First-principles data

| compound | space group | system | functional | remark | result | lab value |
|---|---|---|---|---|---|---|
| tetragonal HfZrCO | P4/mmm | - | GGA-PBE | - | theoretical band gap 0.00 eV | - |
| α′-Ag3In | Pm-3m | -0.5% biaxial strain in the (001) plane | PBEsol+D3(BJ) | doubtful | density of states within about 0.2 eV of the Fermi level 0.278 states/eV per atom | - |
| monoclinic ordered Zn0.5Cd0.5Se | Cm | - | GGA-PBEsol | - | shear modulus (Hill average) 19.91 GPa; Young's modulus (Hill average) 53.54 GPa; highest zone-centre vibration of the computed cell 210.7 cm⁻¹; energy of mixing from CdSe and ZnSe in the P63mc structure 16.16 meV/atom; Poisson's ratio (Hill average) 0.345; longitudinal speed of sound in a polycrystal 3.897 km/s | - |
| Ta3HfC4 | Pm-3m | - | GGA-PBEsol | - | density 14.25 g/cm³; mean distance to the nearest neighbour 2.238 Å; lattice constant a 4.476 Å; mean distance from the Hf site to its 6 nearest neighbours 2.238 Å | - |
| defect chalcopyrite ZnGa2S4 | - | - | GGA-PBEsol | - | elastic constant C13 37.11 GPa; elastic constant C33 77.66 GPa; elastic constant C44 42.61 GPa; Poisson's ratio (Hill average) 0.239; longitudinal speed of sound in a polycrystal 4.790 km/s; transverse speed of sound in a polycrystal 2.807 km/s | - |
| zinc blende ZnO | - | +2% (111) biaxial strain | GGA-PBEsol | - | lattice constant a 4.585 Å; density 5.613 g/cm³; mean distance to the nearest neighbour 1.981 Å; shortest distance from Zn to its first shell of neighbours 1.981 Å; longest distance from Zn to its first shell of neighbours 1.988 Å; strain normal to the (111) plane -1.784 % | unstrained ZnO (zinc blende, F-43m): a = 4.463 Å; unstrained ZnO (zincite, P63mc): density 5.7 g/cm³ |
| rhombohedral K4ZnAs2 | R-3m | under an applied pressure of 1.5 GPa | HSE06@PBE | - | theoretical smallest direct gap 1.603 eV | - |
| tetragonal Ag2AlGaTe4 | I-4 | - | PET-OMAD-S (machine-learned potential) | - | bulk modulus 47 GPa | - |
| tetragonal Ti3NbCN3 | P4mm | - | r²SCAN | - | volume 10.0 Å³ per atom | - |
| 2H-SiC | P63mc | -2.25% biaxial strain in the (10-10) plane | PET-OMat-S+D3(BJ) (machine-learned potential) | - | energy relative to the unstrained cell 18.50 meV/atom; mean in-plane stress, positive in tension -13.22 GPa | - |
| rutile SnO2 | - | +2.25% (001) biaxial strain | GGA-PBEsol | - | strain normal to the (001) plane -1.452 % | - |
| zinc blende CdSe | - | - | GGA-PBEsol | - | volume 28.2 Å³ per atom | CdSe (P63mc): volume 28.05 Å³/atom (diffraction) |
| LuAsO4 | I41/amd | - | DFT-LDA | - | theoretical smallest direct gap 3.792 eV | - |
| fcc Ca | Fm-3m | - | PET-OMat-S (machine-learned potential) | - | volume 42.1 Å³ per atom | volume 43.93 Å³/atom (298 K, diffraction) |
| cubic AuIn2 | Fm-3m | - | GGA-PBEsol | - | density 10.15 g/cm³; mean distance to the nearest neighbour 2.830 Å; lattice constant a 6.536 Å; mean distance from the Au site to its 8 nearest neighbours 2.830 Å | density 10.3 g/cm³, a = 6.515 Å (fluorite type) |
| half-Heusler TiNiSn | - | - | GGA-PBEsol | - | bulk modulus 138 GPa | bulk modulus 124.9 GPa |